Computed values

With PW91, we obtain for SiGeO4 [P21] a calculated band gap of 4.20 eV. Experiment gives Sb2Te3 (tetradymite, R-3m) at ambient pressure a band gap of 0.3 eV (298 K). Calculations on Sb₂Te₃ (antimony tritelluride) [R3̄m] (at 2 GPa) with PBE0 yield a calculated band gap of 0.00 eV. Experimentally, SrSnO3 (Pnma) has a band gap of 4.1 eV. Calculations on SrSnO3 [Imma] with GGA-PBE yield a calculated band gap of 1.59 eV. Calculations on Ge₃Si [P3m1] with HSE06 yield a calculated band gap of 0.75 eV. Calculations on OsC₂ [Pmmn] with WC yield a calculated band gap of 0.00 eV. Calculations on In₂GaAlO₆ [R3] with HSE06@PBE yield a calculated band gap of 3.76 eV. Calculations on FeCoB₂ [Pmc2₁] with vdW-DF-cx yield a calculated band gap of 0.00 eV. Calculations on PdCoNi₂ [P6̄m2] with TPSS yield a calculated band gap of 0.00 eV. Calculations on WSe₃ (tungsten triselenide) [P4̄2₁m] (+1.6% biaxial strain in the (001) plane) with GFN1-xTB (tight binding) (remark: doubtful: it relaxed to a cell whose proportions differ from the given one's by over 8%) yield a calculated band gap of 0.58 eV. Measurements on TiSi (Pnma) find a band gap of 0 eV (metallic, no gap). Calculations on TiSi [P4/nmm] with WC yield a calculated band gap of 0.00 eV. With rSCAN, we obtain for Ge₅SiN₈ [R3̄m] a calculated band gap of 2.69 eV. With GGA-PBEsol, we obtain for NiFe [P6̄m2] (+4.5% shear strain between [1-100] and [0001]) a calculated band gap of 0.00 eV.